Within GFN1-xTB (tight binding), Bi substituting for Sn in SnGe11 (space group Cm) (1 in 4) is found to have a density of states within about 0.4 eV of the Fermi level of 0.154 states/eV per atom.
K₃Mn₂O₈ (space group R3̄m) was studied in AM05, where its density of states within about 0.4 eV of the Fermi level equals 0.497 states/eV per atom, its spin polarisation near the Fermi level equals 48.20 % and its largest spin moment on one atom equals 0.390 μB.
Within hybrid DFT (HSE06), Sn substituting for In (Sn(In)) in Pd₃Cu₂In (space group C2/m) (1 in 6) is found to have a density of states within about 0.4 eV of the Fermi level of 0.235 states/eV per atom.
Within DFT (r2SCAN), MgIn₂CuAl₃Ge₂ (space group Amm2) is found to have a density of states within about 0.4 eV of the Fermi level of 0.329 states/eV per atom and an energy of mixing from Mg3CuAl3Ge2 and In3CuAl3Ge2 in the P-62m structure of 15.58 meV/atom.
Within DFT (LDA), D0c Pt₃Al is found to have a density of states within about 0.4 eV of the Fermi level of 0.506 states/eV per atom.
ordered Hf₀.₅Ti₀.₅Te₂ (space group P2/m) was studied in HSE06+D3(BJ), where its density of states within about 0.4 eV of the Fermi level equals 0.247 states/eV per atom.
Zn substituting for Hg (Zn(Hg)) in HgInCl (space group I4/mmm) (25% Zn) was studied in DFT (LDA) (remark: doubtful: the k-mesh, or the interpolation on it, may be too coarse), where its density of states within about 0.4 eV of the Fermi level equals 0.112 states/eV per atom.
Within DFT (r2SCAN), Sr substituting for Ba in NaBaNb2O6 (space group P4/mmm) (25% Sr) is found to have a density of states within about 0.4 eV of the Fermi level of 0.182 states/eV per atom.
O substituting for P in LaNiP (space group P63/mmc) (1 in 12) was studied in DFT (r2SCAN), where its density of states within about 0.4 eV of the Fermi level equals 0.473 states/eV per atom.
Within r²SCAN+rVV10, a neutral vacancy on the N sublattice (V(N)) in Fe₇GaN₂ (space group Fm3̄m) (40-atom cell) is found to have a density of states within about 0.4 eV of the Fermi level of 0.684 states/eV per atom, a spin polarisation near the Fermi level of -64.02 % and a largest spin moment on one atom of 3.109 μB.
Within SCAN, β-PtAl is found to have a density of states within about 0.4 eV of the Fermi level of 0.313 states/eV per atom.
C substituting for B (C(B)) (3-fold site) in YNiB₄ (space group I4/mmm) (1 in 16) was studied in DFT (r2SCAN), where its density of states within about 0.4 eV of the Fermi level equals 0.269 states/eV per atom.
Within hybrid DFT (HSE06), Rh₃Bi₂S₂ (space group R3̄m) is found to have a density of states within about 0.4 eV of the Fermi level of 0.472 states/eV per atom.
Ge substituting for Al (site 2 of 5) in In3Al5N6P2 (space group P3m1) (1 in 15) was studied in hybrid DFT (HSE06), where its density of states within about 0.4 eV of the Fermi level equals 0.057 states/eV per atom.
Li substituting for Cu in L11 PtCu (space group R-3m) (1 in 16) was studied in DFT-PBEsol, where its density of states within about 0.4 eV of the Fermi level equals 0.529 states/eV per atom.
Within DFT (r2SCAN), Ru substituting for Co (site 4 of 4) in IrCo (space group R3m) (25% Ru) (remark: not the ground state) is found to have a density of states within about 0.4 eV of the Fermi level of 1.021 states/eV per atom, a spin polarisation near the Fermi level of -24.68 %, a net spin moment of the cell of 6.07 μB and a largest spin moment on one atom of 2.023 μB.
Within r²SCAN+rVV10, Ti₄Al₃ (space group Cmmm) is found to have a density of states within about 0.4 eV of the Fermi level of 0.618 states/eV per atom.
ScPtAg (space group P2₁/m) was studied in BEEF-vdW, where its density of states within about 0.4 eV of the Fermi level equals 0.526 states/eV per atom.
A neutral vacancy on the Ba sublattice (V(Ba)) (12-fold site) in Ba₃Ru₂O₇ (space group I4/mmm) (24-atom cell) was studied in hybrid DFT (HSE06), where its density of states within about 0.4 eV of the Fermi level equals 0.123 states/eV per atom, its spin polarisation near the Fermi level equals -88.42 % and its largest spin moment on one atom equals 1.504 μB.
Within rVV10, Mo substituting for Ta (Mo(Ta)) in 2H-tantalum disulphide (1 in 8) is found to have a density of states within about 0.4 eV of the Fermi level of 0.619 states/eV per atom.
Y₆BSe₃S₂ (space group C2/m) was studied in hybrid DFT (HSE06), where its density of states within about 0.4 eV of the Fermi level equals 0.299 states/eV per atom.
Mo2P3 (space group P-6m2) was studied in r²SCAN-L, where its density of states within about 0.4 eV of the Fermi level equals 0.218 states/eV per atom.
Within r²SCAN+D3(BJ), a neutral vacancy on the Te sublattice (V(Te)) in La₆Bi₃SbTe₂ (space group C2/m) (36-atom cell) is found to have a density of states within about 0.4 eV of the Fermi level of 0.449 states/eV per atom.
Within vdW-DF2, Sr₂Co₂O₅ (space group Cm) is found to have a density of states within about 0.4 eV of the Fermi level of 0.605 states/eV per atom, a spin polarisation near the Fermi level of -50.24 % and a largest spin moment on one atom of 1.727 μB. Measurements on SrCoO2.5 (Ima2) find an ordered moment of 3.12 μB (for Co, give or take 0.13, the larger of two, on the octahedral site, at 10 K, by neutron diffraction, on a powder).
Within DFT (r2SCAN), Ta₂RuCo₃Ni₂ (space group Cmmm) is found to have a density of states within about 0.4 eV of the Fermi level of 0.473 states/eV per atom, a spin polarisation near the Fermi level of -54.82 %, a shear modulus (Hill average) of 124.5 GPa, a Young's modulus (Hill average) of 317.5 GPa, a largest spin moment on one atom of 1.148 μB and an energy of mixing from Ta2RuCo5 and Ta2RuNi5 in the Cmmm structure of -46.93 meV/atom.
Within DFT (LDA), Cu2HgSnSe2Te2 (space group C2) is found to have a density of states within about 0.4 eV of the Fermi level of 0.166 states/eV per atom.
Within r²SCAN+SOC, a neutral Rh vacancy (next to 2 Pt, 6 Rh and 4 V) in VRh2Pt (space group Ama2) (32-atom cell) is found to have a density of states within about 0.4 eV of the Fermi level of 0.794 states/eV per atom.
A neutral Si-on-Ge antisite (Si(Ge)) (site 1 of 4) in Sn₇Ge₄Si (space group P3m1) (36-atom cell) was studied in DFT-PBEsol, where its density of states within about 0.4 eV of the Fermi level equals 0.140 states/eV per atom.
Na substituting for Si in Ti5Si3 (space group P63/mcm) (1 in 12) was studied in r²SCAN+D3(BJ)-ATM, where its density of states within about 0.4 eV of the Fermi level equals 0.736 states/eV per atom.
Within DFT (r2SCAN), a neutral Zr vacancy in Hf2Zr2Co2In5 (space group P2/m) (33-atom cell) is found to have a density of states within about 0.4 eV of the Fermi level of 0.552 states/eV per atom.
ordered Sn₀.₄Si₀.₁Ge₀.₅ (space group Cm) was studied in optB88-vdW, where its density of states within about 0.4 eV of the Fermi level equals 0.103 states/eV per atom.
Al substituting for Mg in MgIn7 (space group Fm-3m) (1 in 4) was studied in AM05 (remark: doubtful), where its density of states within about 0.4 eV of the Fermi level equals 0.527 states/eV per atom.